Computed values

## Zn5Ag5Ac2 (Pmmm)
DFT-r2SCAN results
average volume per atom: 20.5 Å3/atom

## ZnCd4O5 (R3m)
DFT-r2SCAN results
average volume per atom: 15.3 Å3/atom

## NbTaB3 (Cmcm)
DFT-r2SCAN results
average volume per atom: 10.0 Å3/atom

## OsBa3N3 (P63/m)
DFT-r2SCAN results
average volume per atom: 23.2 Å3/atom

## Sb2TeS5 (Cmcm)
r2SCAN+D4 results
average volume per atom: 30.0 Å3/atom

## AlCdAgTe3 (Cc)
r2SCANh results
average volume per atom: 32.1 Å3/atom

## half-Heusler RhScTe
DFT-HSE06 results
average volume per atom: 20.4 Å3/atom

## grattarolaite (Fe3O7P)
DFT-r2SCAN results
average volume per atom: 11.5 Å3/atom
experiment: volume 11.54 Å³/atom (diffraction)

## CaGeO3 wollastonite
DFT-r2SCAN results
average volume per atom: 14.5 Å3/atom
experiment: volume 14.31 Å³/atom (diffraction)

## GaNaTe2 (I4/mcm)
DFT-HSE06 results
average volume per atom: 29.0 Å3/atom

## Ti3Ge (P63/mmc)
DFT-PBEsol results
average volume per atom: 15.5 Å3/atom

## t-HfO2
r2SCAN+rVV10 results
average volume per atom: 11.0 Å3/atom
experiment: HfO2 (P21/c): volume 11.53 Å³/atom (diffraction)

## Mo3Zn2Ag2O12 (P1)
DFT-HSE06 results
average volume per atom: 14.7 Å3/atom

## In2MgCu2S5 (C2221)
DFT-r2SCAN results
average volume per atom: 21.5 Å3/atom

## CaLiSb (Pnma)
DFT-r2SCAN results
average volume per atom: 24.6 Å3/atom

## In2SiO5 (Pnnm)
PBE0 results
average volume per atom: 14.3 Å3/atom